| Crystal | Space group | Method | Result | experiment |
|---|---|---|---|---|
| rhombohedral NaYS2 | R-3m | DFT (PBEsol) | elastic stiffness constant C33 68.91 GPa; elastic stiffness constant C44 26.65 GPa; Poisson's ratio from the Hill-averaged bulk and shear moduli 0.232; speed of sound (longitudinal, polycrystalline) 5.249 km/s; S-wave velocity of the polycrystalline material 3.101 km/s; Debye temperature from elastic wave velocities 364.6 K | - |
| trigonal Sn3SSeTe | P3m1 | r2SCAN+rVV10 | elastic stiffness constant C33 39.00 GPa; elastic stiffness constant C44 20.27 GPa; Poisson's ratio from the Hill-averaged bulk and shear moduli 0.301; speed of sound (longitudinal, polycrystalline) 3.236 km/s; S-wave velocity of the polycrystalline material 1.727 km/s; Debye temperature from elastic wave velocities 190.0 K | - |
| trigonal Zn4S2SeTe | P3m1 | DFT (PBE) | elastic stiffness constant C33 113.0 GPa; elastic stiffness constant C44 23.30 GPa; Poisson's ratio from the Hill-averaged bulk and shear moduli 0.291; speed of sound (longitudinal, polycrystalline) 4.439 km/s; S-wave velocity of the polycrystalline material 2.411 km/s; Debye temperature from elastic wave velocities 280.5 K | - |
| cinnabar HgTe | - | DFT (PBE) | elastic stiffness constant C33 37.30 GPa; elastic stiffness constant C44 11.96 GPa; Poisson's ratio from the Hill-averaged bulk and shear moduli 0.264; speed of sound (longitudinal, polycrystalline) 1.818 km/s; S-wave velocity of the polycrystalline material 1.030 km/s; Debye temperature from elastic wave velocities 105.7 K | HgTe (F-43m): Poisson's ratio = 0.344 (isotropic average of measured elastic constants), longitudinal speed of sound = 2.76 km/s (298 K); HgTe (sphalerite, F-43m): Debye temperature = 141 K |
| YScInN3 | P3m1 | DFT-LDA | elastic stiffness constant C33 359.1 GPa; elastic stiffness constant C44 95.06 GPa | - |
| hexagonal BaI2 | - | r2SCAN meta-GGA | elastic stiffness constant C33 31.06 GPa; elastic stiffness constant C44 13.17 GPa | - |
| rhombohedral BaHgO2 | R-3m | r2SCAN meta-GGA | elastic stiffness constant C33 140.5 GPa; elastic stiffness constant C44 3.99 GPa | - |
| Ag2AlGaTe4 | I-4 | DFT (PBEsol) | elastic stiffness constant C33 60.89 GPa; elastic stiffness constant C44 20.97 GPa | - |
| tetragonal LaBiAl2O6 | P4/mmm | DFT-LDA | elastic stiffness constant C33 377.4 GPa; elastic stiffness constant C44 158.1 GPa | - |
| trigonal YScAlN3 | P3m1 | DFT (PBEsol) | elastic stiffness constant C33 428.9 GPa; elastic stiffness constant C44 124.9 GPa; Poisson's ratio from the Hill-averaged bulk and shear moduli 0.248; speed of sound (longitudinal, polycrystalline) 8.569 km/s; S-wave velocity of the polycrystalline material 4.959 km/s; Debye temperature from elastic wave velocities 731.4 K | - |
| anti-La2O3-type Mg3Sb2 | - | LAK | elastic stiffness constant C33 84.04 GPa; elastic stiffness constant C44 10.32 GPa; Poisson's ratio from the Hill-averaged bulk and shear moduli 0.343; speed of sound (longitudinal, polycrystalline) 4.019 km/s; S-wave velocity of the polycrystalline material 1.966 km/s; Debye temperature from elastic wave velocities 219.5 K | longitudinal speed of sound = 3.794 km/s (polycrystal, resonant ultrasound spectroscopy), transverse speed of sound = 1.984 km/s (polycrystal, resonant ultrasound spectroscopy), Debye temperature = 241 K (single crystal, calorimetric, T^3 term of low-temperature heat capacity) |
| tetragonal Ge | P43212 | PW91 | elastic stiffness constant C33 73.31 GPa; elastic stiffness constant C44 42.76 GPa; Poisson's ratio from the Hill-averaged bulk and shear moduli 0.185; HV (empirical estimate) 6.232 GPa; speed of sound (longitudinal, polycrystalline) 4.389 km/s; S-wave velocity of the polycrystalline material 2.729 km/s | Ge (Fd-3m): Poisson's ratio = 0.278 (close to -s12/s11, cube-axis value), longitudinal speed of sound = 5.41 km/s, transverse speed of sound = 3.26 km/s; Ge (diamond, Fd-3m): Knoop hardness = 7.85 GPa (298 K) |
| CsNaNb2O6 | P4/mmm | DFT (PBEsol) | elastic stiffness constant C33 386.3 GPa; elastic stiffness constant C44 86.05 GPa; Poisson's ratio from the Hill-averaged bulk and shear moduli 0.256; speed of sound (longitudinal, polycrystalline) 7.689 km/s; S-wave velocity of the polycrystalline material 4.406 km/s; Debye temperature from elastic wave velocities 619.6 K | - |
| rhombohedral InGaS3 | R32 | DFT (PBEsol) | elastic stiffness constant C33 131.0 GPa; elastic stiffness constant C44 21.18 GPa; Poisson's ratio from the Hill-averaged bulk and shear moduli 0.354; speed of sound (longitudinal, polycrystalline) 5.142 km/s; S-wave velocity of the polycrystalline material 2.447 km/s; Debye temperature from elastic wave velocities 302.2 K | - |
| wurtzite InP | P63mc | DFT (PBE) | elastic stiffness constant C33 120.2 GPa; elastic stiffness constant C44 25.93 GPa | - |
| trigonal Cd2SSe | P3m1 | DFT (PBEsol) | elastic stiffness constant C33 88.51 GPa; elastic stiffness constant C44 13.62 GPa; Poisson's ratio from the Hill-averaged bulk and shear moduli 0.371; speed of sound (longitudinal, polycrystalline) 3.840 km/s; S-wave velocity of the polycrystalline material 1.740 km/s; Debye temperature from elastic wave velocities 195.9 K | - |